r2SCAN meta-GGA run on HfZr2N4 in Fd-3m finished: formation energy = -1.78 eV/atom
r2SCAN meta-GGA run on orthorhombic zirconium tungsten rhenium nitride ZrWRe2N6 in Cmcm finished: net magnetic moment = 0.00 μB/atom
r2SCAN+rVV10 run on rhombohedral Sb2As2Te5S(11-20) surface in R3m finished: surface energy = 0.43 J/m2
anisotropic Eliashberg theory in r2SCAN run on rhombohedral NbSi2P4 in R3m, spin-orbit: if heavy finished: superconducting temperature by anisotropic Eliashberg theory in r2SCAN, with any correction for spin-orbit coupling = 13.5 K
r2SCAN, from the optical spectrum run on Ca2Y6SbSe7 in P63/mmc finished: plasma energy of the free electrons = 3.08 eV
DFT (PBEsol) run on FeCoB2 in Pmc21 finished: formation energy = -0.44 eV/atom
r2SCAN+D4 run on orthorhombic mercury sulfide HgS in Pnma finished: volume = 24.9 Å³/atom; vs lab value: HgS (F-43m): volume 25.05 Å³/atom (diffraction)
Boltzmann transport at a constant relaxation time (r2SCAN's bands fitted to HSE06's, with spin-orbit coupling) run on trigonal Hf2KSbS6 in P-31m, temperature: 600, bands: hse06, doping: 21 finished: Seebeck coefficient with 10²¹ electrons per cm³ at 600 K from the bands alone = -166 μV/K, conductivity mass with 10²¹ electrons per cm³ at 600 K = 2.28 mₑ, complexity factor with 10²¹ electrons per cm³ at 600 K = 1.9, peak power factor with electrons at 600 K for 10 fs = 34.1 μW/(cm K²), peak power factor with electrons at 600 K for 10 fs along the best axis = 50.9 μW/(cm K²), ratio of the best axis's peak power factor with electrons at 600 K to the worst axis's at that doping = 47.0
HSE06 hybrid DFT run on TiWO5 in Amm2, no spin finished: formation energy = -2.46 eV/atom
r2SCANh run on Ga2Al3P3Se3 in Pmc21 (remark: without LO-TO splitting) finished: highest zone-center phonon frequency = 447 cm-1
r2SCAN meta-GGA run on orthorhombic nickel aluminum oxide Ni5Al6O14 in Pmma finished: calculated band gap = 2.57 eV
perturbation theory (r2SCAN+U) run on Au4WO5 in I4, temperature: 600, bands: hse06, carriers: holes, doping: 19 finished: electronic permittivity, as AMSET was given it = 7.8
r2SCAN meta-GGA run on orthorhombic WHfCs2B2O9 in P2_12_12_1 finished: net magnetic moment = 0.00 μB/atom
r2SCAN+rVV10 run on Er5Si3 in P63/mcm finished: spin polarisation of the current, negative for the minority spin = 0.00 %, root-mean-square Fermi velocity = 2.61 10⁵ m/s, lowest plasma frequency of any direction = 1.87 eV, resistivity times mean free path = 39.6 10⁻¹⁶ Ω m², resistivity times mean free path, along the best axis = 33.0 10⁻¹⁶ Ω m², resistivity times mean free path, along the worst axis = 44.0 10⁻¹⁶ Ω m²
r2SCAN meta-GGA run on monoclinic thorium beryllium arsenide ThBeAs2 in P2_1/c finished: volume = 21.6 Å³/atom
r2SCAN meta-GGA run on L12 Au3Pt finished: bulk modulus = 178 GPa